Simulation summary

At the HSE06 with independent particles, at long wavelengths level, Ruddlesden-Popper distrontium titanate [I4/mmm] shows a Δn(ω→0) (IPA on HSE06 bands) of 0.036 and a n(0) (HSE06, IPA) of 2.01.
At the r²SCAN level, Mg4Se5Zn [R3m] shows a lattice thermal conductivity along the a axis at 300 K from the Boltzmann transport equation with r2SCAN of 15.53 W/m·K, a lattice thermal conductivity along the b axis at 300 K (BTE, r2SCAN) of 15.53 W/m·K, a κL along c at 300 K (r2SCAN-BTE) of 11.01 W/m·K, a phonon mean free path at 50% cumulative lattice thermal conductivity at 300 K (BTE, r2SCAN) of 72.2 nm, a direction-averaged phonon thermal conductivity of the isotopically pure crystal at 300 K from the Boltzmann transport equation with r2SCAN of 15.02 W/m·K and a four-phonon scattering fraction for heat-carrying modes at 300 K from the Boltzmann transport equation with r2SCAN of 14.7 %.
According to r2SCAN+U, Bi17W3O34 [P1] has a min. optical phonon freq. of 33 cm^-1.
According to r²SCAN, half-Heusler YPdBi [F-43m] has a computed band gap of 0.10 eV. In the lab, it shows a band gap of 0.1 eV (4.6 K, scanning tunnelling spectroscopy).
At the r2SCAN+rVV10 level, AgAsIn2Te2 [I-4m2] shows a lattice thermal conductivity along the a axis at 300 K from the Boltzmann transport equation with r2SCAN of 2.31 W/m·K, a lattice thermal conductivity along the b axis at 300 K (BTE, r2SCAN) of 2.31 W/m·K, a κL along c at 300 K (r2SCAN-BTE) of 1.22 W/m·K, a phonon mean free path at 50% cumulative lattice thermal conductivity at 300 K (BTE, r2SCAN) of 18.1 nm, a direction-averaged phonon thermal conductivity of the isotopically pure crystal at 300 K from the Boltzmann transport equation with r2SCAN of 1.95 W/m·K and a four-phonon scattering fraction for heat-carrying modes at 300 K from the Boltzmann transport equation with r2SCAN of 29.1 %.
According to r2SCAN's bands fitted to HSE06's (with spin-orbit coupling), chalcopyrite BCuS2 has an Eg used (HSE06+SOC) of 2.74 eV.
According to r²SCAN, Hf5CuSb3 [P63/mcm] has a ΔEf of -0.55 eV per atom.
According to r²SCAN, Sc2Zr5O13 [P1] has an e33,max of 1.62 C/m2, a highest longitudinal piezoelectric charge constant of 9.1 pC/N, a maximum longitudinal piezoelectric voltage coefficient of 30.6 mV m/N, a max. piezoelectric shear coefficient d_shear of 11.8 pC/N, a hydrostatic piezoelectric coefficient dh of 3.5 pC/N and a largest squared coupling factor of the longitudinal thickness mode of 3.2 %.